orthorhombic ordered EuMgSi0.5Ge0.5 in Pmc21 | r²SCAN | ΔH_f: -0.61 eV per atom
monoclinic BaAsBS4 in C2/m | PBEsol | S-wave velocity of the polycrystalline material: 1.568 km/s | θ_D from elastic constants: 180.9 K
cubic Pd2In in Fd-3m | r²SCAN | mass density: 10.26 g cm⁻³ | nearest-neighbor distance averaged over all atoms: 2.809 Å | cell parameter a: 7.514 Å | mean bond length between the Pd site and its 6 nearest neighbours: 2.657 Å
ScZr2ZnN in P4/mmm | r²SCAN (remark: without LO-TO splitting) | highest Γ-point phonon frequency: 588 1/cm
tetragonal TiVGe in I4/mmm | PET-OMat-S (machine-learned potential) | lowest Γ-point phonon frequency excluding acoustic modes (imaginary reported as negative): 121.3 1/cm
orthorhombic ReCoB2 in Amm2 | HSE06 | compression modulus: 356 GPa
trigonal arsenic(III) selenide in P-3m1, (0001)-plane biaxial strain: +2.4% | SevenNet-l3i5+D3(BJ) (machine-learned potential) (remark: without LO-TO splitting) | highest Γ-point phonon frequency: 253 1/cm
ScZr3 in Pmm2, on the lattice of YZr3 | r²SCAN | nearest-neighbor distance averaged over all atoms: 3.240 Å | mean bond length between the Sc site and its 12 nearest neighbours: 3.302 Å
Ca2Cu2SiGe in P-6m2 | PBEsol | compression modulus: 62 GPa
ScTa5 in Cmmm | PBEsol | V/N: 18.2 Å^3/atom
monoclinic Bi2Te2S in C2/m | HSE06+D3(BJ) | computed bandgap: 0.46 eV; vs experiment: Bi2Te2S (R-3m): band gap 0.22 eV (polycrystal, from the Seebeck coefficient against temperature)
monoclinic Zn3Al in C2/m, (010)-plane biaxial strain: +2% | r²SCAN | density of electronic states g(E) within roughly 0.2 eV on either side of the Fermi level: 0.285 states/eV per atom